When Be2Si2As3P in C2 is calculated with r2SCAN, the r2SCAN electronic dielectric constant is 9.41.
When zinc blende GaAs is calculated with r2SCAN, the r2SCAN electronic dielectric constant is 11.64. Experiment gives it an electronic permittivity of 10.9 (used at 9-11 um).
When ZrMoO5 in C2/c is calculated with r2SCAN, the r2SCAN electronic dielectric constant is 3.77.
When C2S7Cl6 in P-1 is calculated with r2SCAN, the r2SCAN electronic dielectric constant is 3.36.
When K2ZnTe2 in Ibam is calculated with r2SCAN, the r2SCAN electronic dielectric constant is 4.54.
We ran r2SCAN on Cu2In2Se3S in C2 and found that its r2SCAN electronic dielectric constant is 11.80.
We ran r2SCAN on RbGe3As3 in Pnma and found that its r2SCAN electronic dielectric constant is 10.05.
We ran r2SCAN on Ca2GaSbS5 in Pnma and found that its r2SCAN electronic dielectric constant is 6.52.
When La3ScO6 in R-3 is calculated with r2SCAN, the r2SCAN electronic dielectric constant is 4.10.
We ran r2SCAN on ordered Ga0.125Al0.875N in Cm and found that its r2SCAN electronic dielectric constant is 4.34.
We ran r2SCAN on NaOCN in R3m and found that its r2SCAN electronic dielectric constant is 2.14.
We ran r2SCAN on Ra2GaSbS5 in Pnma and found that its r2SCAN electronic dielectric constant is 5.25.
When cubic InP in F-43m is calculated with r2SCAN, the r2SCAN electronic dielectric constant is 9.62. When InP (F-43m) is measured, the electronic permittivity is 9.61 (zincblende, from oscillator fit, infrared reflectance).
We ran r2SCAN on inverse spinel Zn2SnO4 in Imma and found that its r2SCAN electronic dielectric constant is 4.08. When Zn2SnO4 (Fd-3m) is measured, the electronic permittivity is 4.06 (film, optical reflectance).
When α-BaZn2As2 in Pnma is calculated with r2SCAN, the r2SCAN electronic dielectric constant is 12.48.